Computed values

NiCu2Zn [P4/mmm], under 6 GPa pressure / PBE / calculated band gap Eg: 0.00 eV
Sr2MgMoO6 [I4/m], uniaxial strain ε = -1.2% along [100] / HSEsol / calculated band gap Eg: 3.57 eV [observed: unstrained Sr2MgMoO6 (I4/m): band gap = 2.7 eV (powder, diffuse reflectance)]
GaIn6P7 [R3m] / PBE0 / calculated band gap Eg: 1.96 eV
In4P3As [Cm], +0.5% biaxial strain in the (001) plane / HSE06@PBE / calculated band gap Eg: 0.96 eV
Zr3Al [Pm-3n] / r2SCAN / calculated band gap Eg: 0.00 eV [observed: Zr3Al (Pm-3m): band gap = 0 eV (a metal, no gap)]
InAlP2 [P3m1], on the lattice of GaAlP2 / PBEsol / calculated band gap Eg: 1.22 eV [observed: Al0.5In0.5P (alloy, F-43m): smallest direct gap = 2.61 eV (film, 6e+17 carriers per cm³, p-type cladding layer in laser structure, photoreflectance)]
CdMnTe2 [Cm], +1.5% uniaxial strain along [010] / HSE03 / calculated band gap Eg: 2.04 eV [observed: unstrained CdMnTe2 (alloy, F-43m): band gap = 2.2 eV (293 K, optical absorption edge)]
SnSiO4 [Fmmm] / HSE06@PBE / calculated band gap Eg: 4.27 eV